Within r2SCAN, a (31-1) slab of Hf2Mo2C3 (hafnium molybdenum carbide) (C2/m) is found to have a r2SCAN-calculated adsorption energy E_ads for CO of -1.74 eV. Within r2SCAN, GdCd2Sn (P4/mmm) is found to have a net magnetization of 0.00 μ_B/atom. Within r2SCAN+U, alpha-Fe2O4Si is found to have a net magnetization of 0.00 μ_B/atom. Within r2SCAN, In5Ge (indium germanide) (Cmmm) is found to have a formation enthalpy of 0.10 eV per atom. ordered Hf0.75Zr0.25O2 (P1) was studied in r2SCAN+rVV10, where its elastic shear modulus equals 118 GPa and its Young's modulus of elasticity equals 302 GPa. Within r2SCAN, Pr2Ni3Ge5 (praseodymium nickel germanide) (Ibam) is found to have an average volume per atom of 17.3 Å³/atom. La12O28PSb3 (C2/m) was studied in r2SCAN, where its r2SCAN-calculated ε_inf equals 4.20. Ag2CdSiTe4(102) surface (I-4) was studied in r2SCAN+rVV10 (remark: a learned potential puts a cut that couldn't be used 0.07 J/m² lower), where its ionization energy (IE) calculated with a semilocal XC functional equals 5.36 eV and its electron affinity Eea calculated with a semilocal XC functional equals 4.33 eV. scheelite LuO4V was studied in r2SCAN, where its average volume per atom equals 11.3 Å³/atom. In experiments on LuO4V (I41/amd), the volume is 12.80 Å³/atom (298 K, diffraction). A Pd interstitial in Ga4GeSb2Se (I-42m) was studied in the study of a defect (r2SCAN, against HSE06's band edges), where its ΔEf of the defect at midgap under optimal growth conditions for its formation equals 1.93 eV and its interstitial formation energy at mid-gap (elemental reference) equals 0.60 eV. Within r2SCAN, Cu2O(SO4) (C2/m) is found to have an E(lowest collinear) − E(noncollinear) of 0.0 meV per magnetic atom, a noncollinear stabilization energy with the crystal structure held fixed of 0.6 meV per magnetic atom, a noncoplanar stabilization energy relative to the most stable coplanar or collinear spin configuration of 0.0 meV per magnetic atom, a stabilization energy of the most stable spin configuration found, collinear or not, relative to the trial's own configuration of 0.0 meV per magnetic atom, a net magnetization per magnetic atom after relaxation of the spin directions of 0.00 μB and a net magnetization after relaxing the spin orientations of 0.00 T. Within r2SCANh, AsInTeZn (R3m) is found to have a net magnetization of 0.00 μ_B/atom.